Computed values

[PET-OMAD-S (machine-learned potential)] SnGeSTe (No. 160): volume = 25.1 A^3/atom
[GFN1-xTB (tight binding)] Al2Ga3As3P2 (No. 8): volume = 22.5 A^3/atom
[r2SCAN] TiMo2Si6 (C222): volume = 13.5 A^3/atom
[LDA] β-tin elemental silicon (No. 141): volume = 14.9 A^3/atom [measured: Si (Fd-3m): volume = 20.02 Å³/atom (298 K, diffraction)]
[GFN1-xTB (tight binding)] Al3Ga3As2P4 (Cm): volume = 22.1 A^3/atom
[PET-MAD-S 1.6 (machine-learned potential)] SiGe (No. 40): volume = 21.4 A^3/atom
[GFN1-xTB (tight binding)] InAlGa4As6 (indium aluminum gallium arsenide) (No. 156): volume = 23.7 A^3/atom
[PBEsol] caesium hexafluoroplatinate(IV) (Cs2PtF6) (No. 225): volume = 20.3 A^3/atom
[PBE] MoSi2-type Pd2Hf: volume = 17.2 A^3/atom
[SevenNet-l3i5 (machine-learned potential)] AlGaAsP (No. 24): volume = 22.1 A^3/atom
[PET-OMat-S (machine-learned potential)] carborundum (SiC) (No. 194): volume = 8.5 A^3/atom [measured: SiC (R3m): volume = 10.34 Å³/atom (diffraction)]
[LDA] Cd3Se2S (No. 36): volume = 26.3 A^3/atom
[PBEsol] GaIn3PAs2Sb (No. 6): volume = 27.6 A^3/atom
[PET-OMAD-S (machine-learned potential)] ZnGePAs (No. 160): volume = 21.1 A^3/atom
[SevenNet-l3i5 (machine-learned potential)] L12 Pt3Ag (No. 221): volume = 16.1 A^3/atom [measured: volume = 14.83 Å³/atom (diffraction)]
[PBE] Na6AsPSe8 (No. 81): volume = 25.5 A^3/atom
[PBE+D3(BJ)] Sb4Se3Te2S (No. 8): volume = 27.6 A^3/atom
[MACE-MPA-0 (machine-learned potential)] CdMg2O3 (Cm): volume = 13.6 A^3/atom
[PBEsol] Zn2SSe (R3m): volume = 20.7 A^3/atom
[MACE-MPA-0 (machine-learned potential)] Zn3HgS2Se2 (No. 38): volume = 23.6 A^3/atom
[r2SCAN] Sn2SiGe3 (No. 8): volume = 26.0 A^3/atom
[r2SCAN] GeSn7 (No. 215): volume = 33.7 A^3/atom
[MACE-MPA-0 (machine-learned potential)] alumotantite (aluminum orthotantalate): volume = 10.3 A^3/atom [measured: volume = 10.06 Å³/atom (diffraction)]
[MACE-MPA-0 (machine-learned potential)] PtCdPb (F-43m): volume = 24.3 A^3/atom